{"formula": "TiTa₂", "sg": "P6₃/mmc, #194", "xc": "HSE06", "formation enthalpy [eV atom⁻¹]": 0.31}
{"formula": "gray As", "sg": "R3̄m, #166", "xc": "HSE06+D3(BJ)", "V/N [Å³/atom]": 20.2, "experimental value": "volume 21.30 Å³/atom (4 K, diffraction)"}